First-principles data

## AgCu2Sn [Fm-3m], +4.5% biaxial strain in the (111) plane
r2SCAN+rVV10 results
mean density of states in a window of roughly ±0.2 eV centred on E_F: 0.235 states/eV per atom

## half-Heusler MgCuSb [F-43m], +1.5% biaxial strain in the (001) plane
GGA-PBE results
mean density of states in a window of roughly ±0.2 eV centred on E_F: 0.157 states/eV per atom
average Fermi velocity: 6.454 10⁵ m/s
elastic strain energy: 2.748 meV atom⁻¹
average in-plane stress (σ_xx + σ_yy)/2 (tensile > 0): 1.508 GPa

## Ni3PdSi4 [Pm], +1.2% uniaxial strain along [010]
GGA-PBEsol results
mean density of states in a window of roughly ±0.2 eV centred on E_F: 0.277 states/eV per atom
elastic strain energy: 0.512 meV atom⁻¹
stress along the uniaxial loading direction (positive for tension): 1.419 GPa

## PtAu [P4/mmm], +1% biaxial strain in the (110) plane, other dimensions held
GGA-PBEsol results
mean density of states in a window of roughly ±0.2 eV centred on E_F: 0.834 states/eV per atom
average Fermi velocity: 4.815 10⁵ m/s
elastic strain energy: 4.508 meV atom⁻¹
average in-plane stress (σ_xx + σ_yy)/2 (tensile > 0): 4.396 GPa

## TiSnTe4 [P2/m], +1% uniaxial strain along [010]
PBE+D3(BJ) results
mean density of states in a window of roughly ±0.2 eV centred on E_F: 0.533 states/eV per atom
elastic strain energy: 0.526 meV atom⁻¹
stress along the uniaxial loading direction (positive for tension): 0.630 GPa

## W2CuAl5 [P4/mmm], -0.8% biaxial strain in the (110) plane
GGA-PBE results
remark: doubtful
mean density of states in a window of roughly ±0.2 eV centred on E_F: 0.120 states/eV per atom
average in-plane stress (σ_xx + σ_yy)/2 (tensile > 0): -3.228 GPa

## ordered SnS0.5SeTe0.5 [P3m1]
PBE+D3(BJ) results
mean density of states in a window of roughly ±0.2 eV centred on E_F: 0.465 states/eV per atom

## Zr2NbN3 [P-6m2]
GGA-PBE results
mean density of states in a window of roughly ±0.2 eV centred on E_F: 0.585 states/eV per atom

## BaTiSe3 [Amm2]
WC results
remark: doubtful
mean density of states in a window of roughly ±0.2 eV centred on E_F: 0.158 states/eV per atom

## Tl2SbBi [P4/mmm], +2% uniaxial strain along [001]
LDA results
mean density of states in a window of roughly ±0.2 eV centred on E_F: 0.537 states/eV per atom
average Fermi velocity: 6.552 10⁵ m/s
elastic strain energy: 1.336 meV atom⁻¹
stress along the uniaxial loading direction (positive for tension): 0.482 GPa

## AgIn2 [I4/mmm]
LDA results
mean density of states in a window of roughly ±0.2 eV centred on E_F: 0.387 states/eV per atom
average Fermi velocity: 12.12 10⁵ m/s

## ordered Ge0.5SiSn0.5C [Imm2], +1.5% biaxial strain in the (010) plane
LDA results
mean density of states in a window of roughly ±0.2 eV centred on E_F: 0.254 states/eV per atom
average in-plane stress (σ_xx + σ_yy)/2 (tensile > 0): 3.863 GPa

## TbAg2Ga [Fm-3m], -2.4% uniaxial strain along [001], other dimensions held
GGA-PBEsol results
mean density of states in a window of roughly ±0.2 eV centred on E_F: 1.952 states/eV per atom
average Fermi velocity: 1.295 10⁵ m/s
spin polarization P close to the Fermi level: -82.79 %
largest single-site spin moment (m_max): 5.768 μ_B
elastic strain energy: 3.684 meV atom⁻¹
stress along the uniaxial loading direction (positive for tension): -2.583 GPa

## RuRhAl2 [P4/mmm]
GGA-PBEsol results
mean density of states in a window of roughly ±0.2 eV centred on E_F: 0.405 states/eV per atom
average Fermi velocity: 5.773 10⁵ m/s

## TaSnS4, isolated sheet
r²SCAN results
mean density of states in a window of roughly ±0.2 eV centred on E_F: 0.418 states/eV per atom

## LiCuH2 [P4/mmm]
LDA results
mean density of states in a window of roughly ±0.2 eV centred on E_F: 0.070 states/eV per atom

## TaWSe2Te2 [P-6m2], -3% uniaxial strain along [1-100], other dimensions held
optB88-vdW results
mean density of states in a window of roughly ±0.2 eV centred on E_F: 0.537 states/eV per atom
elastic strain energy: 10.26 meV atom⁻¹
stress along the uniaxial loading direction (positive for tension): -4.520 GPa

## rock-salt TmAs [Fm-3m]
GGA-PBEsol results
mean density of states in a window of roughly ±0.2 eV centred on E_F: 4.553 states/eV per atom
average Fermi velocity: 0.834 10⁵ m/s
spin polarization P close to the Fermi level: -88.93 %
largest single-site spin moment (m_max): 1.511 μ_B

## ordered W0.5Mo0.5N [P-3m1], +0.5% biaxial strain in the (0001) plane
GGA-PBEsol results
mean density of states in a window of roughly ±0.2 eV centred on E_F: 0.430 states/eV per atom
average Fermi velocity: 7.433 10⁵ m/s
elastic strain energy: 1.074 meV atom⁻¹
average in-plane stress (σ_xx + σ_yy)/2 (tensile > 0): 3.429 GPa

## Na3Ag2 [P4/mmm], at 2 GPa
SCAN results
mean density of states in a window of roughly ±0.2 eV centred on E_F: 0.249 states/eV per atom

## Nb2CuAl [Pmmm]
LDA results
mean density of states in a window of roughly ±0.2 eV centred on E_F: 0.648 states/eV per atom
average Fermi velocity: 3.895 10⁵ m/s

## PdAgCu2 [P4/mmm]
GGA-PBEsol results
mean density of states in a window of roughly ±0.2 eV centred on E_F: 0.289 states/eV per atom
average Fermi velocity: 8.255 10⁵ m/s

## CoMnP [P-62m]
GGA-PBEsol results
mean density of states in a window of roughly ±0.2 eV centred on E_F: 0.601 states/eV per atom
spin polarization P close to the Fermi level: -20.81 %
largest single-site spin moment (m_max): 2.606 μ_B

## hcp Li, +3.6% shear strain between [11-20] and [1-100]
GGA-PBE results
mean density of states in a window of roughly ±0.2 eV centred on E_F: 0.488 states/eV per atom
average Fermi velocity: 7.619 10⁵ m/s
elastic strain energy: 0.683 meV atom⁻¹
shear stress component: 0.276 GPa

## Si3Ge2Sn [P3m1]
SCAN results
mean density of states in a window of roughly ±0.2 eV centred on E_F: 0.046 states/eV per atom

## B2 MgLi [Pm-3m]
GGA-PBEsol results
mean density of states in a window of roughly ±0.2 eV centred on E_F: 0.412 states/eV per atom
average Fermi velocity: 8.959 10⁵ m/s

## bcc Sc
GGA-PBE results
mean density of states in a window of roughly ±0.2 eV centred on E_F: 2.561 states/eV per atom
average Fermi velocity: 2.262 10⁵ m/s

## PtNi4Al5 [P4/mmm]
GGA-PBEsol results
mean density of states in a window of roughly ±0.2 eV centred on E_F: 0.413 states/eV per atom

## ordered In0.25Ga0.75Te [P3m1]
PBE+D3(BJ) results
remark: doubtful
mean density of states in a window of roughly ±0.2 eV centred on E_F: 0.021 states/eV per atom

## gupeiite (Fe3Si)
GGA-PBEsol results
mean density of states in a window of roughly ±0.2 eV centred on E_F: 0.794 states/eV per atom
average Fermi velocity: 2.412 10⁵ m/s
spin polarization P close to the Fermi level: -4.91 %
largest single-site spin moment (m_max): 2.524 μ_B
experimental value: ordered moment 2.4 μB (for Fe)

## GeSiCSn [R3m], -3% biaxial strain in the (0001) plane, other dimensions held
GGA-PBE results
mean density of states in a window of roughly ±0.2 eV centred on E_F: 0.076 states/eV per atom
elastic strain energy: 26.82 meV atom⁻¹
average in-plane stress (σ_xx + σ_yy)/2 (tensile > 0): -7.781 GPa

## TiMo [Cmmm]
LDA results
mean density of states in a window of roughly ±0.2 eV centred on E_F: 1.065 states/eV per atom
average Fermi velocity: 4.946 10⁵ m/s